Calculated properties

We ran r2SCAN+DMFT at 600 K, paramagnetic on calcium iridate (#62) and found that its DMFT mass enhancement 1/Z is 1.49, its Sommerfeld constant per formula unit calculated within DMFT is 16.8 mJ/(mol K²), its DMFT local moment μ_loc (instantaneous) is 1.341 Bohr magnetons, its local magnetic moment at long times in dynamical mean-field theory is 0.39 Bohr magnetons and its DMFT gap in the paramagnetic phase is 0.0 eV. When CaIrO3 (post-perovskite, Cmcm) is measured, the band gap is 0.34 eV (resistivity).

When the (100) surface of Li2SnSiS4 (I-42m) is calculated with r2SCAN+rVV10, the specific surface energy is 0.55 J/m².

When the (0001) surface of Ho2Th (R-3m) is calculated with r2SCAN, the specific surface energy is 1.03 J/m².

When TiBe(100) (#221) is calculated with PBEsol, the specific surface energy is 2.80 J/m².